First-principles data

We ran DFT-PBEsol on the Fe-Co-Ni compound FeCoNi4 [P21/m] and found that its density of states within about 0.4 eV of the Fermi level is 1.118 states/eV per atom, its spin polarisation near the Fermi level is -51.57 % and its largest spin moment on one atom is 2.693 μB.

When MgZn3S2Se2 [Pmm2] (on the lattice of CdZn3S2Se2) is calculated with DFT-PBEsol, the shear modulus (Hill average) is 26.24 GPa, the Young's modulus (Hill average) is 68.75 GPa, the Poisson's ratio (Hill average) is 0.310, the longitudinal speed of sound in a polycrystal is 4.780 km/s and the transverse speed of sound in a polycrystal is 2.509 km/s.

We ran SevenNet-0 (machine-learned potential) on the Co-Ni-Pt-Cu compound Co2Ni3Pt5Cu6 [P1] (P1 ordering, 62% unlike pairs) and found that its energy relative to the P1 order with 59% unlike pairs is 12.89 meV/atom.

When GaS (gallium sulfide) [R-3m] is calculated with rSCAN, the hole mass (harmonic mean over directions) is 0.521 m_e.

When Ir4Ni3Ga [I4/mmm] is calculated with DFT-PBEsol, the density of states within about 0.2 eV of the Fermi level is 1.203 states/eV per atom.

When C2H5F6N2Bi [P21/c] is calculated with HSE06+D3, the volume is 11.9 Å³ per atom.

When Sc2Ir3Pb2 [R3m] is calculated with DFT-PBEsol, the density of states within about 0.2 eV of the Fermi level is 0.356 states/eV per atom.

We ran PET-MAD-S 1.6 (machine-learned potential) on the Nb-Pd compound Nb4Pd3 [P6/mmm] (remark: without LO-TO splitting) and found that its top optical phonon is 332 cm⁻¹.

We ran HSEsol on ordered Cd0.5Zn0.5S [Amm2] and found that its calculated band gap is 0.85 eV.

We ran DFT (r2SCAN) on Ni3Sb (nickel antimonide) [I4/mmm] and found that its lowest optical phonon at the zone centre (negative if imaginary) is 154.8 cm⁻¹.

We ran DFT (LDA) on the Ir-Cu compound IrCu3 [C2/m] (-1% (001) biaxial strain) and found that its density of states within about 0.2 eV of the Fermi level is 0.677 states/eV per atom and its mean Fermi velocity is 3.831 10⁵ m/s.

We ran N12 on Ba3Pb2Si2 (barium lead silicide) [Immm] (remark: doubtful: it includes the strain energy of another functional's geometry) and found that its energy of formation is -0.29 eV per atom.

When the Pd-Ag-Zn-Tl compound PdAgZnTl [F-43m] is calculated with hybrid DFT (HSE06), the elastic constant C44 is 20.12 GPa and the Poisson's ratio (Hill average) is 0.450.

We ran DFT-PBEsol on Mg2AgGaTe3Se [Cm] (Cm ordering, 50% unlike pairs) and found that its volume is 30.0 Å³ per atom.

When Sn5S4Se6 [P3m1] is calculated with rev-vdW-DF2, the hole mass (harmonic mean over directions) is 0.628 m_e.

We ran HLE16 on orthorhombic GeS [Pnma] and found that its hole mass (harmonic mean over directions) is 1.260 m_e and its median energy of the optical transitions is 4.703 eV. When it is measured, the hole mass is 2.44 m_e (orthorhombic layered, along c, 77 K, ARPES).